First-principles data

VSe in Pnma by DFT (r2SCAN) → mean atomic volume 15.9 Å3/atom [experiment: VSe (P63/mmc): volume 16.59 Å³/atom (diffraction)]
Sr3Ni in No. 182 by r2SCAN+rVV10 → calculated E_gap 0.00 eV
V2ZnN in No. 166 by PET-OMat-S (machine-learned potential) → formation enthalpy -0.66 eV atom⁻¹
HfTa2SnSe8 in No. 10 by r2SCAN+rVV10 → DOS within ~0.4 eV of E_F 0.218 states/eV per atom
YInSe2 in R3m, (11-20) surface, 6.1 Å film by r2SCAN+SOC → ionization potential 4.56 eV
CaNi4Sn2 in No. 140, Bi(Sn), site fraction 1/8 by DFT (r2SCAN) → DOS within ~0.4 eV of E_F 0.633 states/eV per atom
Mo12SnPb3 in No. 202 by PET-OMat-S (machine-learned potential) → v_t (polycrystal) 2.764 km/s, Debye temperature from elastic constants 356.7 K
Fe3Pt in No. 223 by DFT (r2SCAN) → DOS within ~0.4 eV of E_F 0.500 states/eV per atom, spin polarisation in the vicinity of the Fermi level -46.81 %, maximum local spin moment 3.078 μB [experiment: Fe3Pt (Pm-3m): ordered moment 2.7 μB (for Fe)]
SrPtIn in No. 157, Cd(In), site fraction 1/9 by DFT (r2SCAN) → a 7.661 Å, c 4.328 Å, doped-site bond distance d_avg, averaged over the 12 nearest neighbours 3.255 Å, ΔV/V (per-atom volumes) -0.036 %
MnCoO4 in No. 12, nanosheet, N = 2 layers by r2SCAN+D3(BJ) → ionization potential 8.16 eV
IrNi in No. 141, (001) surface plane, film thickness 5.6 Å by DFT (r2SCAN) → surface formation energy 3.12 J m⁻²
W2MoS5Te in No. 156, neutral Vac(S) (site 3 of 5), 36-atom supercell, elemental reference states by MACE-MPA-0+D3(BJ) (machine-learned potential) → energy of formation 3.66 eV